1. orthorhombic LiGaS2: r2SCAN meta-GGA mean atomic volume 20 Å^3/atom; vs lab value: volume = 19.90 Å³/atom (diffraction)
2. antiperovskite Mn3SnN [Pm-3m]: r2SCAN meta-GGA mean atomic volume 14 Å^3/atom